Simulation summary

| compound | symmetry | case | method | mean atomic volume [A^3/atom] | experiment |
|---|---|---|---|---|---|
| Ta8Cr | I4/mmm, no. 139 | - | PBEsol | 17 | - |
| Zr3Pd4In2 | P-3m1, no. 164 | under 9 GPa | HISS | 17 | - |
| cubic TiS2 | - | [001] axis strained uniaxially by -1.6% | r2SCAN-L | 19 | unstrained TiS2 (C2/m): volume 39.12 Å³/atom (diffraction) |
| MnNi7 | P-6m2, no. 187 | - | LDA | 10 | - |